Simulation summary

At the DSH level, Al1 Ba4 Ga1 In2 O10 (space group Imm2) shows a computed band gap of 4.47 eV.
At the LDA level, ordered Mg0.5Zn0.5O (space group P4/nmm) shows a computed band gap of 2.03 eV. As measured, Mg0.5Zn0.5O (alloy, P63mc) has a band gap of 4.5 eV (film).
According to LDA (VWN), Si1 Ta2 (space group I4/mcm) (+2.4% axial strain along [100] at fixed cross-section) has a computed band gap of 0.00 eV. Experiment gives unstrained Si1 Ta2 (I4/mcm) a band gap of 0 eV (metallic, no gap).
At the M11-L level, zinc-blende MgSe (space group F-43m) (-1.2% isotropic strain within the (001) plane) shows a computed band gap of 3.46 eV. Measurements on unstrained MgSe (zincblende, F-43m) find a band gap of 4.0 eV.
At the HSE06 level, Pb1 Se3 Te1 Zn3 (space group Pmm2) shows a computed band gap of 1.50 eV.
According to TPSSh, Al5 In1 P6 (space group P3m1) has a computed band gap of 2.03 eV.
At the HSE06 level, FeSi (space group Pm-3m) (+2% biaxial strain in the (110) plane, other dimensions held) shows a computed band gap of 0.00 eV. Experimentally, unstrained FeSi (cubic, P213) has a band gap of 0.06 eV (single crystal, electrical resistivity).
At the evGW@r²SCAN level, Hf1 Pt2 Se5 Te1 (space group Cm) shows a computed band gap of 1.31 eV.
According to MN15, O1 Se1 Zr1 (space group P4/nmm) has a computed band gap of 2.96 eV.
According to PBEsol, AgInI4 (space group I-4) (at 3 GPa) has a computed band gap of 1.28 eV.
According to r²SCAN-L, Al3 Au1 Ru2 (space group Cmmm) has a computed band gap of 0.00 eV.
According to r2SCAN, Pb1 S1 Se1 Sn1 (space group R-3m) ((0001) biaxial strain, ε∥ = -3%, ε⊥ = 0) has a computed band gap of 0.00 eV.
According to MS0, Ag1 Hf2 V3 (space group R-3m) has a computed band gap of 0.00 eV.
At the LC-ωPBE level, Li2 Mg1 Sb2 Zn1 (space group P-4m2) shows a computed band gap of 5.17 eV.
At the DD-RSH-CAM level, Ba1 Mg2 P2 (space group P-3m1) shows a computed band gap of 1.85 eV.
At the HSE06 level, ordered OsSi0.75Ge0.25 (space group R3) (at the lattice parameters of V4Si3Ge) shows a computed band gap of 1.06 eV.
At the HSEsol+SOC level, Al1 Mo5 (space group P2/m) shows a computed band gap of 0.00 eV.
At the r2SCAN level, Ge13 Sn1 (space group I-4m2) (remark: doubtful: the gap is so narrow that the bands may be crossed or inverted) shows a computed band gap of 0.07 eV.
At the r²SCAN+SOC level, Cu2HgSnS2TeSe (space group Cm) shows a computed band gap of 0.00 eV.
According to rSCAN, RuAl2 (space group Fddd) (-2% biaxial strain in the (001) plane) (remark: doubtful: the gap is so narrow that the bands may be crossed or inverted) has a computed band gap of 0.05 eV. As measured, unstrained RuAl2 (Fddd) has a band gap of 0.3 eV (polycrystal, 95% dense, Arrhenius fit of resistivity above 500 K).
According to HSE06, La2 S3 (space group R-3) has a computed band gap of 3.58 eV. In the lab, La2 S3 (phase not stated) shows a band gap of 2.91 eV.
At the HSE06 level, Ba1 Cu2 S2 (space group I4_1/amd) (-2% isotropic strain within the (001) plane) shows a computed band gap of 2.69 eV. In the lab, unstrained Ba1 Cu2 S2 (phase not stated) shows a band gap of 2.3 eV.
According to BEEF-vdW, ordered Mg0.2Cd0.8S (space group I-4m2) has a computed band gap of 1.43 eV.
According to HSE06, HfCrPt4 (space group Pmmm) (remark: not the ground state) has a computed band gap of 0.00 eV.